{"compound": "Sn₅Ge₄Si", "space_group": "Imm2, no. 44", "method": "PET-MAD-S 1.6 (machine-learned potential)", "shear modulus (Hill average) [GPa]": 26.12, "Young's modulus (Hill average) [GPa]": 67.01, "Poisson's ratio (Hill average)": 0.283, "Vickers hardness (empirical estimate) [GPa]": 3.944, "longitudinal speed of sound in a polycrystal [km/s]": 4.030, "transverse speed of sound in a polycrystal [km/s]": 2.219}
{"compound": "HgMgBe₂Se₄", "space_group": "I4̄, no. 82", "method": "DFT-PBEsol", "lowest optical phonon at the zone centre (negative if imaginary) [cm⁻¹]": 55.39, "mean electronic relative permittivity": 7.196, "long-wavelength refractive index (mean over directions)": 2.683, "birefringence (extraordinary less ordinary index)": -0.148}
{"compound": "MgCd3Hg2S6", "space_group": "P3m1", "system": "+0.8% uniaxial strain along [11-20]", "method": "DFT-PBEsol", "energy relative to the unstrained cell [meV/atom]": 0.233, "uniaxial stress, positive in tension [GPa]": 0.381}
{"compound": "Sn₃Se₄TeS", "space_group": "Cm, no. 8", "method": "optB88-vdW", "remark": "doubtful: the gap is so narrow that the bands may be inverted", "mean electron effective mass [electron masses]": 0.27}
{"compound": "BaGeF6", "space_group": "Fm-3m", "system": "on the lattice of BaSnF6", "method": "DFT-r2SCAN", "theoretical band gap [eV]": 6.86}
{"compound": "ZrRu2N3", "space_group": "P4/mmm", "method": "DFT-r2SCAN", "volume [Å³ per atom]": 10.7}
{"compound": "GaBa", "space_group": "R3̄m, no. 166", "system": "+1.5% uniaxial strain along [11-20]", "method": "DFT-HSE06", "volume [Å³ per atom]": 40.3}
{"compound": "double perovskite Ba2ScNbO6", "space_group": "Fm-3m", "method": "RS-DDH", "theoretical smallest direct gap [eV]": 4.719}
{"compound": "In₂PSb", "space_group": "R3m, no. 160", "system": "at 3 GPa", "method": "DFT-HSE06", "density of states within about 0.2 eV of the Fermi level [states/eV per atom]": 0.014}
{"compound": "V6PtSi", "space_group": "Pm-3", "method": "DFT-r2SCAN", "lattice constant a [Å]": 4.739, "density [g/cm³]": 8.250, "mean distance to the nearest neighbour [Å]": 2.418}
{"compound": "GaAlCu₂Cl₈", "space_group": "C2, no. 5", "method": "DFT-HSE06", "theoretical band gap [eV]": 4.13}
{"compound": "Cs3RbHFBr2", "space_group": "Pm", "method": "DFT-PBEsol", "static dielectric constant": 11.6}
{"compound": "EuPo", "space_group": "Fm-3m", "method": "DFT-PBEsol", "net magnetic moment [μB per atom]": 3.49}
{"compound": "Cu₂BaP₄", "space_group": "I4/mmm, no. 139", "method": "DFT-HSE06", "formation energy [eV per atom]": -0.49}
{"compound": "BaRh2As", "space_group": "R-3m", "method": "DFT-PBEsol", "resistivity times mean free path, ρλ (mean over directions) [10⁻¹⁶ Ω m²]": 20.12, "resistivity times mean free path, ρλ (in the basal plane) [10⁻¹⁶ Ω m²]": 16.19, "Poisson's ratio (Hill average)": 0.367, "longitudinal speed of sound in a polycrystal [km/s]": 3.635, "transverse speed of sound in a polycrystal [km/s]": 1.668, "elastic Debye temperature [K]": 201.3}
{"compound": "In₂CuAuO₄", "space_group": "P6̄m2, no. 187", "method": "DFT-PBEsol", "remark": "without LO-TO splitting", "highest zone-center phonon frequency [cm⁻¹]": 690}
{"compound": "dimanganese nitride", "space_group": "P6₃/mmc, no. 194", "system": "+1.2% biaxial strain in the (0001) plane", "method": "DFT-HSE06", "volume [Å³ per atom]": 8.6}
{"compound": "Al₄GaInP₆", "space_group": "P3m1, no. 156", "system": "-2% biaxial strain in the (0001) plane", "method": "SevenNet-l3i5+D3(BJ) (machine-learned potential)", "volume [Å³ per atom]": 20.3}
{"compound": "Rb2CdF4", "space_group": "I4/mmm", "method": "DFT (LDA)", "formation energy [eV per atom]": -2.83}
{"compound": "AgNi₃N", "space_group": "Pm3̄m, no. 221", "system": "+1.5% biaxial strain in the (001) plane", "method": "TM", "density of states within about 0.2 eV of the Fermi level [states/eV per atom]": 0.910, "spin polarisation near the Fermi level [%]": -27.26, "largest spin moment on one atom [μB]": 0.267, "energy relative to the unstrained cell [meV/atom]": 5.420, "mean in-plane stress, positive in tension [GPa]": 5.048}
{"compound": "CdNaCsO₂", "space_group": "C2/m, no. 12", "method": "DFT-HSE06", "lowest optical phonon at the zone centre (negative if imaginary) [cm⁻¹]": 27.04}
{"compound": "LiPt₂Y", "space_group": "I4/mmm, no. 139", "method": "M06-SX", "density of states within about 0.2 eV of the Fermi level [states/eV per atom]": 0.238, "mean Fermi velocity [10⁵ m/s]": 10.17}
{"compound": "tantalum pentoxide", "space_group": "Cmmm, no. 65", "method": "DFT-PBEsol", "remark": "without LO-TO splitting", "highest zone-center phonon frequency [cm⁻¹]": 849}
{"compound": "A15 Nb3Si", "space_group": "Pm-3n", "system": "+1% biaxial strain in the (001) plane", "measured": "unstrained Nb3Si (Pm-3m): volume 18.79 Å³/atom (diffraction)", "method": "DFT-r2SCAN", "volume [Å³ per atom]": 16.8}